We ran r²SCAN on RbNa2NiO2 (I4/mmm) and found that its largest local spin magnetic moment μ_spin is 0.781 μ_B.

When a neutral lead vacancy defect in a sheet of BaPbI (supercell size: 24 atoms) is calculated with HSEsol, the largest local spin magnetic moment μ_spin is 0.187 μ_B.

We ran LDA+U on VBiO3 (Pnma) and found that its largest local spin magnetic moment μ_spin is 1.825 μ_B.

We ran PBEsol+U on a substitutional nickel impurity at the zirconium site in cubic Zr3N4 (on 1 of 12 sublattice sites) and found that its largest local spin magnetic moment μ_spin is 0.000 μ_B.

When YMoO3 (Pnma) is calculated with HSE (remark: not the ground state), the largest local spin magnetic moment μ_spin is 1.926 μ_B.

We ran r²SCAN+rVV10 on a neutral sulfur vacancy defect (next to 1 Ta and 2 Zr) in ZrTa2MoS8 (Pmm2) (supercell size: 24 atoms) and found that its largest local spin magnetic moment μ_spin is 0.272 μ_B.

When wolframite-type NiMoO4 is calculated with GGA-PBEsol (remark: not the ground state), the largest local spin magnetic moment μ_spin is 1.476 μ_B. Experimentally, NiMoO4 (C2/m) has an ordered moment of 1.45 μB (for Ni, 1.5 K, neutron powder diffraction).

When pyrochlore Gd2Ti2O7 is calculated with r²SCAN, the largest local spin magnetic moment μ_spin is 6.823 μ_B. Experiment gives it an ordered moment of 1.9 μB (pyrochlore, for Gd, 0.25 K, less ordered Gd sublattice (1/4 of sites), 4-k model, neutron diffraction).